DFT results

Ti6Nb2CN [Fm-3m] was studied in DFT-PBEsol, where its computed band gap equals 0.00 eV. SO3 [Pnna] was studied in hybrid DFT (HSE06), where its computed band gap equals 4.53 eV. Within HISS+SOC, BeAg2PbSe4 [I-4] (on the lattice of BeAg2GeSe4) is found to have a computed band gap of 1.28 eV. Within DFT (r2SCAN), TiIrCu4 [F-43m] is found to have a computed band gap of 0.00 eV. Within SCAN+rVV10, ordered In0.2Ga0.8Sb [I-4] is found to have a computed band gap of 0.00 eV. Within MVS, K2InBiI6 [R3] is found to have a computed band gap of 1.73 eV. Within MN15, ordered Ga0.5Al0.5N [P3m1] is found to have a computed band gap of 5.99 eV. Sr2MgCu [P4mm] was studied in DFT (r2SCAN), where its computed band gap equals 0.00 eV. Within hybrid DFT (HSE06), BeCdSeTe [Pmm2] (+1.5% uniaxial strain along [001]) is found to have a computed band gap of 1.78 eV. Measurements on unstrained AgAlO2 (Pna21) find a band gap of 2.8 eV (powder). 2H delafossite AgAlO2 ((0001) in-plane biaxial strain of +2%, no out-of-plane cell relaxation) was studied in r²SCAN0, where its computed band gap equals 3.87 eV. Within WC, Cs2SnHgI6 [R-3] is found to have a computed band gap of 0.00 eV. K2ThBr6 [P-31m] ([11-20] axis strained uniaxially by -1%) was studied in r²SCAN+rVV10+SOC, where its computed band gap equals 4.37 eV. N2S3O [Cc] was studied in HSE06+D3(BJ), where its computed band gap equals 3.09 eV. Sc2NiAs [Amm2] (biaxially strained by -3% in the (001) plane) was studied in hybrid DFT (HSE06), where its computed band gap equals 0.00 eV. Within rSCAN, GaAlBP3 [P3m1] (at a pressure of 8 GPa) is found to have a computed band gap of 0.99 eV. ordered Al0.5In0.5P0.25As0.25Sb0.5 [Fmm2] ([100] axis strained uniaxially by +2%) was studied in HSEsol, where its computed band gap equals 1.03 eV. Within DFT (LDA), Li2HgSiSe4 [I-4] is found to have a computed band gap of 1.99 eV. Within SCAN0, CaCuBiTe3 [P21/m] is found to have a computed band gap of 2.21 eV. Within DD-PBE0, HfNBr [Pmmn] is found to have a computed band gap of 3.59 eV. TiSi3C4 [Pmm2] ((001) in-plane biaxial strain of +1%, no out-of-plane cell relaxation) was studied in DD-r²SCANH, where its computed band gap equals 2.30 eV. When unstrained Li2O (Fm-3m) is measured, the band gap is 8.0 eV. antifluorite Li2O ((110) in-plane biaxial strain of -4.5%, no out-of-plane cell relaxation) was studied in DD-r²SCANH, where its computed band gap equals 8.71 eV. YHfPdCu [F-43m] was studied in optB88-vdW, where its computed band gap equals 0.00 eV. Within PBEsol+DMFT, TiTaCr4 [F-43m] is found to have a computed band gap of 0.00 eV. Within hybrid DFT (HSE06), AgGaSTe [I212121] is found to have a computed band gap of 1.57 eV. TiSiO4 [I-4] was studied in hybrid DFT (HSE06), where its computed band gap equals 5.93 eV. Experimentally, MgTe (zincblende, F-43m) has a band gap of 3.4 eV (direct, low temperature). MgTe [R3m] was studied in LC-ωPBE, where its computed band gap equals 7.84 eV. Within r²SCAN+D3(BJ)+SOC, Mg7In [Fm-3m] is found to have a computed band gap of 0.00 eV. HfIr2Cu [I4/mmm] (on the lattice of TaIr2Cu) was studied in optB88-vdW, where its computed band gap equals 0.00 eV. Within HISS, Ba2TiMnO6 [Fm-3m] (with the lattice vectors of Ba2ZrMnO6) is found to have a computed band gap of 2.37 eV. Within DFT (r2SCAN), Al6AsSb5 [Pmm2] is found to have a computed band gap of 1.20 eV. AgGa3As2S2 [P-4m2] (on the lattice of AgGa3As2Se2) was studied in hybrid DFT (HSE06), where its computed band gap equals 0.92 eV. BaCdSe2O6 [R-3] was studied in rev-vdW-DF2, where its computed band gap equals 3.82 eV.